GaYZn₂ (Cmcm) by r2SCAN -> calculated electronic band gap 0.00 eV
SrAg4Sb4 (I4/m) by HSE06 -> calculated electronic band gap 0.00 eV
MgMn₄Se₂Te₃ (I4̄m2), spins alternating (100) planes by GW (G0W0@r2SCAN) -> calculated electronic band gap 3.09 eV
B₄In₃O₁₂Y (R32), at 16 GPa by evGW@r2SCAN -> calculated electronic band gap 7.12 eV
tellurium(VI) oxide (P6₃22) by r2SCAN50 -> calculated electronic band gap 5.04 eV; vs observed: TeO3 (VF3-type rhombohedral (phase I, beta-TeO3), R-3c): band gap 3.25 eV (powder)
Mg₇Sn (Fm3̄m), +1% biaxial strain in the (001) plane by SOGGA11 -> calculated electronic band gap 0.00 eV
neptunium(III) bromide (P6₃/m), +2.4% biaxial strain in the (0001) plane by HSE03 -> calculated electronic band gap 2.96 eV
HfS₅TeZr₂ (P1), P1 order with 67% unlike pairs by B1WC -> calculated electronic band gap 1.46 eV
Ga₅In₂PSb₆ (R3m), +3.6% uniaxial strain along [0001] by HSE06 -> calculated electronic band gap 0.00 eV
Ta2Nb2VC5 (R3m) by r2SCAN -> calculated electronic band gap 0.00 eV
Al₄AsGa₂P₅ (P3m1), -3% biaxial strain in the (0001) plane by HSE06 -> calculated electronic band gap 1.65 eV
Ba₃Ca₂Nb₄O₁₅ (P3m1) by DD-PBE0 -> calculated electronic band gap 4.39 eV